Calculated properties

When GdGeSn [I-4m2] is calculated with LDA+U, the total magnetic moment per atom is 2.39 μB per atom.

We ran r²SCAN on orthorhombic VTiO4 [Pnc2] and found that its total magnetic moment per atom is 0.17 μB per atom.

We ran GGA-PBE on monoclinic PtCo2Ir [C2/m] and found that its total magnetic moment per atom is 1.08 μB per atom.

As measured, Fe0.5Ni0.5 (alloy, Fm-3m) has a saturation moment per atom of 1.69 μB (experimental value quoted from Swartzendruber et al.). When L10 NiFe [P4/mmm] is calculated with GGA-PBE, the total magnetic moment per atom is 1.62 μB per atom.

We ran rSCAN on trigonal NiMnCd2O4 [P3m1] (superlattice with 1/1 periodicity) (remark: not the ground state) and found that its total magnetic moment per atom is 0.85 μB per atom.

We ran GGA-PBE on trigonal MnCdO2 [P3m1] (remark: not the ground state) and found that its total magnetic moment per atom is 1.21 μB per atom.

We ran HSE on trigonal MoVSSeTe2 [P3m1] (superlattice with 2/2 periodicity) and found that its total magnetic moment per atom is 0.17 μB per atom.

When monoclinic CoMnAs2P2 [P2/m] (superlattice with 1/1 periodicity) is calculated with DFT-LDA, the total magnetic moment per atom is 0.11 μB per atom.